DFT results

## Ba3ZrSn2O9 (P4/mmm), +2.4% biaxial strain in the (001) plane
PBE results
lattice parameter along the a axis: 4.305 Å
lattice parameter c: 12.38 Å
calculated density: 6.405 g/cm³
average nearest-neighbor distance: 2.277 Å
shortest Ba nearest-neighbour distance: 2.959 Å
maximum distance from Ba to its first-shell neighbors: 3.044 Å

## CrMo2NbN4 (P2/m, no. 10)
PBEsol results
lattice parameter along the a axis: 4.870 Å
unit-cell parameter b: 2.829 Å
lattice parameter c: 5.552 Å
calculated density: 8.528 g/cm³
average nearest-neighbor distance: 2.114 Å
β (conventional cell): 90.01 °

## ZnCd3Se4 (P3m1, no. 156)
PBE results
lattice parameter along the a axis: 4.297 Å
lattice parameter c: 14.14 Å
calculated density: 5.277 g/cm³
average nearest-neighbor distance: 2.609 Å
shortest Se nearest-neighbour distance: 2.488 Å
maximum distance from Se to its first-shell neighbors: 2.686 Å

## RuCoNi2 (Cc), -1.2% uniaxial strain along [100]
PBE results
lattice parameter along the a axis: 5.057 Å
unit-cell parameter b: 8.927 Å
lattice parameter c: 4.810 Å
calculated density: 9.882 g/cm³
average nearest-neighbor distance: 2.502 Å
shortest Co nearest-neighbour distance: 2.486 Å

## Zr3Si3N8 (R3), -0.8% uniaxial strain along [0001]
PBE results
lattice parameter along the a axis: 9.321 Å
lattice parameter c: 6.693 Å
calculated density: 4.650 g/cm³
average nearest-neighbor distance: 1.812 Å
shortest N nearest-neighbour distance: 1.712 Å
maximum distance from N to its first-shell neighbors: 1.983 Å

## MoWO6 (P4cc, no. 103), -2.25% biaxial strain in the (001) plane
r²SCAN results
lattice parameter along the a axis: 5.081 Å
lattice parameter c: 8.149 Å
calculated density: 5.933 g/cm³
average nearest-neighbor distance: 1.804 Å
shortest Mo nearest-neighbour distance: 1.704 Å
maximum distance from Mo to its first-shell neighbors: 1.884 Å

## Cd3STe2 (Cm, no. 8), -1.2% biaxial strain in the (001) plane
r²SCAN results
lattice parameter along the a axis: 19.20 Å
unit-cell parameter b: 4.429 Å
lattice parameter c: 9.085 Å
calculated density: 5.518 g/cm³
average nearest-neighbor distance: 2.660 Å
shortest S nearest-neighbour distance: 2.548 Å

## NiCoSi2 (Pmn21, no. 31), +1% biaxial strain in the (001) plane
PBEsol results
lattice parameter along the a axis: 3.154 Å
unit-cell parameter b: 5.232 Å
lattice parameter c: 5.680 Å
calculated density: 6.159 g/cm³
average nearest-neighbor distance: 2.263 Å
shortest Co nearest-neighbour distance: 2.276 Å

## GaIn3Se3S, ultrathin sheet
r²SCAN results
lattice parameter along the a axis: 3.912 Å
unit-cell parameter b: 6.807 Å
average nearest-neighbor distance: 2.543 Å
thickness excluding van der Waals radii: 5.347 Å
shortest In nearest-neighbour distance: 2.572 Å
maximum distance from In to its first-shell neighbors: 2.775 Å

## SnO (Cmc21), at 1.5 GPa
PBE+D3(BJ) results
lattice parameter along the a axis: 4.594 Å
unit-cell parameter b: 5.004 Å
lattice parameter c: 11.62 Å
calculated density: 6.702 g/cm³
average nearest-neighbor distance: 2.164 Å
shortest O nearest-neighbour distance: 2.164 Å
experimental value: SnO (Cmc21): a = 5, b = 5.72, c = 11.12 Å (diffraction, on the paper's own axes); SnO (tP4, P4/nmm) at ambient pressure: density 6.45 g/cm³

## AlCd2Ni (Pm, no. 6)
PBEsol results
lattice parameter along the a axis: 6.816 Å
unit-cell parameter b: 2.948 Å
lattice parameter c: 6.835 Å
calculated density: 7.521 g/cm³
average nearest-neighbor distance: 2.532 Å
β (conventional cell): 93.21 °

## Ti2CS2 (I4/mmm, no. 139), at 8 GPa
PBE+D3(BJ) results
lattice parameter along the a axis: 4.013 Å
lattice parameter c: 9.042 Å
calculated density: 3.919 g/cm³
average nearest-neighbor distance: 2.201 Å
shortest C nearest-neighbour distance: 2.007 Å
maximum distance from C to its first-shell neighbors: 2.007 Å

## AsTe (Fm-3m), +1.6% uniaxial strain along [111]
PBE results
lattice parameter along the a axis: 5.929 Å
calculated density: 6.456 g/cm³
average nearest-neighbor distance: 2.964 Å
shortest As nearest-neighbour distance: 2.964 Å
maximum distance from As to its first-shell neighbors: 2.964 Å
average lateral strain: -0.658 %

## SnSiO4 (Pmmm, no. 47)
PBE results
lattice parameter along the a axis: 2.972 Å
unit-cell parameter b: 6.431 Å
lattice parameter c: 6.551 Å
calculated density: 5.591 g/cm³
average nearest-neighbor distance: 1.895 Å

## Ti3Nb2Al3 (P63/mcm)
PBEsol results
lattice parameter along the a axis: 7.785 Å
lattice parameter c: 5.165 Å
calculated density: 5.027 g/cm³
average nearest-neighbor distance: 2.650 Å

## FeMg6LiO8 (P4/mmm, no. 123)
PBE+U results
lattice parameter along the a axis: 4.205 Å
lattice parameter c: 8.541 Å